[PBEsol+U, on the crystal relaxed again in that, with a U of 3.5 eV on Fe] CuFeS2 (I-42d) (remark: the highest of several in any direction): LO phonon at Γ = 372 cm⁻¹
[vdW-DF-cx] Nb5Ge3 (I4/mcm): volume = 16.4 Å³ per atom
[RPBE] skutterudite LaRu₄Sb₁₂: elastic constant C33 = 177 GPa, elastic constant C44 = 37.7 GPa, elastic constant C66 = 37.7 GPa
[DFT-LDA] Pb₅Ge₃O₁₁ (P3, No. 143): isotropic shear modulus = 23.5 GPa, isotropic Young's modulus = 59.5 GPa, isotropic Poisson's ratio = 0.265, elastic constant C11 = 70.2 GPa, elastic constant C12 = 27.0 GPa, elastic constant C13 = 22.2 GPa; vs observed: shear modulus 23.91 GPa (trigonal, single crystal, 298 K, Hill average of single-crystal constants, adiabatic, resonance), Poisson's ratio 0.248 (trigonal, single crystal, 298 K, Hill average of single-crystal constants, adiabatic, resonance), C11 67.8 GPa (298 K, ultrasonic pulse superposition), C12 25.2 GPa (298 K, ultrasonic pulse superposition), C13 17.9 GPa (298 K, ultrasonic pulse superposition)
[vdW-DF2] cubic perovskite KMnF₃: formation energy = -2.90 eV per atom
[r2SCANh] dysprosium gallium garnet (Dy₃Ga₅O₁₂): volume = 11.4 Å³ per atom; vs observed: volume 11.65 Å³/atom (300 K, diffraction)
[BEEF-vdW] V₂CAs MAX phase: magnetic moment = 0.00 μB per atom
[vdW-DF2] wurtzite ZnS: formation energy = -0.91 eV per atom; vs observed: ZnS (F-43m): formation enthalpy -206.1 kJ/mol
[HSE06+D3] ZrSiO4 (I41/amd): lattice constant a = 6.572 Å, lattice constant c = 5.946 Å; vs observed: a = 6.604, c = 5.979 Å (zircon, powder, synthetic, undoped, X-ray diffraction)
[DFT (PBEsol)] double perovskite Cs2NaFeCl6 (Fm-3m): formation energy = -1.55 eV per atom
[revPBE+D3] chalcopyrite CdSiP₂: lattice constant a = 5.642 Å, lattice constant c = 10.307 Å; vs observed: a = 5.679, c = 10.431 Å (chalcopyrite, 298 K)
[vdW-DF3-opt2] antifluorite K₂O: lattice constant a = 6.353 Å; vs observed: a = 6.449 Å (antifluorite)
[B3LYP] tetragonal BaWO₄: electronic permittivity = 3.07
[HSE06+D3] cubic Y₂O₃ (Ia-3, No. 206): volume = 14.5 Å³ per atom; vs observed: volume 14.87 Å³/atom (diffraction)
[r2SCAN+D4] sursassite (Mn₂Al₃Si₃O₁₁(OH)₃): volume = 9.0 Å³ per atom; vs observed: volume 9.33 Å³/atom (diffraction)
[RPBE] awaruite (FeNi₃): volume = 11.5 Å³ per atom; vs observed: volume 11.14 Å³/atom (diffraction)